At the DFT-PBE level, B4Co4Pr (space group #86) shows a bulk modulus K of 210 GPa.

At the DFT-r2SCAN level, BBa2O6Ta (space group #2) shows a G of 40 GPa and a Young's modulus of 104 GPa.

According to DFT-HSE06, CsSnI3 (space group Pnma) has a computed direct band gap of 1.08 eV.

At the DFT-r2SCAN level, LiCuSe (space group P4/nmm) shows an average volume per atom of 17 Å3/atom.

According to DFT-r2SCAN, CaBeC (space group P4/nmm) has a heat of formation of -0.1 eV per atom.

According to DD-r2SCANH, BBe3F3O3 (space group #36) has a computed E_gap of 12.3 eV.

At the r2SCAN+U+rVV10 level, CrO3Ti (space group #73) shows a maximum local magnetic moment of 2.51 μB, a magnetization of 0.89 T and an energy gain of the FM state over the most stable alternative spin configuration of 9.7 meV per magnetic atom.

According to r2SCAN+rVV10, Ca3Sb3Y (space group #9) has a magnetic moment of 0.0 Bohr magnetons per atom.

According to r2SCAN+U, Fe2Li5O8 (space group #3) has a heat of formation of -1.6 eV per atom.

At the DFT-r2SCAN level, Co14Mn3Y2 (space group #166) shows a maximum local magnetic moment of 3.08 μB, a magnetization of 1.52 T, a magnitude of the spin polarisation of the Fermi-level density of states of 55 % and an energy gain of the FM state over the most stable alternative spin configuration of 81 meV per magnetic atom.

At the DFT-PBE level, C2Na2Pt (space group #164) shows a crystal density of 4.68 g/cm3, a decomposition energy (negative if stable) of 47 meV/atom and an atomization energy per atom of 4.75 eV per atom.

In experiments on PbBr2 (Pnma), the volume is 30.34 Å³/atom (diffraction). At the DFT-PBE level, PbBr2 (space group Cmce) shows an average volume per atom of 43 Å3/atom.

Experimentally, FePSe (P21/c) has a density of 6.2 g/cm³ (arsenopyrite type, 298 K, X-ray density). According to r2SCAN+rVV10, FePSe (space group #14) has a crystal density of 6.37 g/cm3, a decomposition energy (negative if stable) of -21 meV/atom and an atomization energy per atom of 4.15 eV per atom.

According to DFT-r2SCAN, LiNaO6Ru2 (space group #148) has a heat of formation of -1.4 eV per atom.

According to DFT-HSE06, AuCl (space group #11) has a computed E_gap of 3.0 eV.

At the DFT-r2SCAN level, Co3PtO6 (space group R3) shows a heat of formation of -1.0 eV per atom.

At the DFT-r2SCAN level, Fe4O11Sr2Y2 (space group #6) shows a crystal density of 5.41 g/cm3, a decomposition energy (negative if stable) of 49 meV/atom and an atomization energy per atom of 5.81 eV per atom.

According to r2SCAN+U, MnCrCl4 (space group P21212) has a crystal density of 3.02 g/cm3.

At the DFT-r2SCAN level, Ag13Mg7 (space group #44) shows a crystal density of 7.26 g/cm3, a decomposition energy (negative if stable) of 55 meV/atom, an atomization energy per atom of 2.57 eV per atom and a density of states at the Fermi level of 0.29 per eV per atom.

According to DFT-r2SCAN, NbO6RuSr (space group #162) has a maximum local magnetic moment of 1.41 μB and a magnetization of 0.00 T.

At the DFT-PBE level, Fe5Rh3 (space group #229) shows a heat of formation of 0.0 eV per atom.

According to DFT-HSE06, MnS2Zn (space group #26) has a computed E_gap of 3.6 eV.

At the r2SCAN+rVV10 level, MnCl3 (space group R-3m) shows a crystal density of 2.37 g/cm3, a decomposition energy (negative if stable) of 127 meV/atom, an atomization energy per atom of 3.14 eV per atom and a density of states at the Fermi level of 0.17 per eV per atom.

At the r2SCAN+U level, BiGaO3 (space group #8) shows a crystal density of 7.59 g/cm3.

At the r2SCAN+rVV10 level, As3Os3Si4 (space group #229) shows a heat of formation of -0.2 eV per atom.

According to DFT-r2SCAN, Ag2Au2LaLu (space group #44) has a computed E_gap of 0.0 eV.

According to DFT-r2SCAN, GaH8Na (space group #20) has a magnetic moment of 0.0 Bohr magnetons per atom.

According to r2SCAN0, ErAl3(BO3)4 (space group R32) has a heat of formation of -3.2 eV per atom.

According to DFT-r2SCAN, EuPtSi2 (space group #63) has an average volume per atom of 19 Å3/atom.

At the DFT-r2SCAN level, Ga9Ir2Np3 (space group #12) shows a crystal density of 10.82 g/cm3, a decomposition energy (negative if stable) of 26 meV/atom, an atomization energy per atom of 4.36 eV per atom and a density of states at the Fermi level of 0.46 per eV per atom.

At the DFT-r2SCAN level, Sc2OsB2 (space group P4/mbm) shows a crystal density of 7.85 g/cm3, a decomposition energy (negative if stable) of 82 meV/atom, an atomization energy per atom of 6.34 eV per atom and a density of states at the Fermi level of 0.41 per eV per atom.

At the DFT-r2SCAN level, Cs2InAlH6 (space group Fm-3m) shows a crystal density of 4.05 g/cm3, a decomposition energy (negative if stable) of 128 meV/atom and an atomization energy per atom of 2.30 eV per atom.